Calculated properties

Crystal, Space group, Case, experimental value, Functional, Result
demicheleite-(Br) (BiSBr), -, under biaxial strain of -3% in the (100) plane, "BiSBr (Pnma): a = 8.02, b = 4.01, c = 9.7 Å (diffraction, on the paper's own axes); unstrained BiSBr (Pnma): density 6.83 g/cm³ (298 K, X-ray)", PBE+D3(BJ), lattice parameter along the a axis 8.359 angstrom; unit-cell parameter b 3.933 angstrom; unit-cell edge length c 9.436 angstrom; D_calc 6.872 g/cm3; mean distance to the closest neighbouring atom 2.766 angstrom; minimum first-shell coordination distance d_min of Bi 2.640 angstrom
Au3CuSn4, "C2/m, monoclinic", under biaxial strain of -3% in the (001) plane, -, GGA-PBE, density of states within about 0.2 eV of the Fermi energy 0.348 states/eV per atom; strain energy per atom 12.73 meV/atom; mean biaxial stress (tension positive) -3.022 GPa